DFT results

Q: What does MACE-MPA-0 (machine-learned potential) give for monoclinic HfTiMo2N2 [Pm] (+2.25% [001]/[010] shear strain)?
A: The energy relative to the unstrained cell is 1.763 meV/atom and the shear stress is 1.970 GPa.

Q: What does HSE06 give for tetragonal dibarium ferrite (Ba2Fe2O5) [P4/mmm] (↑↑↓↓ spin order)?
A: The largest spin moment on one atom is 3.825 μB.
Measurements on BaFeO2.5 (monoclinic vacancy-ordered perovskite, P21/c) find an ordered moment of 4.2 μB (for Fe, 300 K, neutron powder diffraction).

Task: estimate the MACE-MPA-0 (machine-learned potential) result for rhombohedral cobalt(III) sulfide (Co2S3) [R-3c].
Answer: volume 14 Å³/atom

Q: What does HSE06 give for monoclinic Sn3Si3N8 [Pm]?
A: The calculated band gap is 3.0 eV.

Task: estimate the r2SCAN result for Hf2IrRhCo2Ga2 [P-4m2].
Answer: density of states within about 0.2 eV of the Fermi level 0.277 states/eV per atom, spin polarisation near the Fermi level 89.93 % and largest spin moment on one atom 1.261 μB

Task: estimate the PBEsol result for tetragonal Ni4Ru5Cu [P4/mmm].
Answer: formation energy 0.2 eV/atom

Task: estimate the r2SCAN result for rhombohedral KReBr6 [R-3] (-2% (0001) biaxial strain).
Answer: calculated band gap 0.0 eV

Q: What does r2SCAN give for orthorhombic Ag3NbSe2Te2 [Fmm2] (remark: doubtful)?
A: The hole mass (harmonic mean over directions) is 0.536 m_e.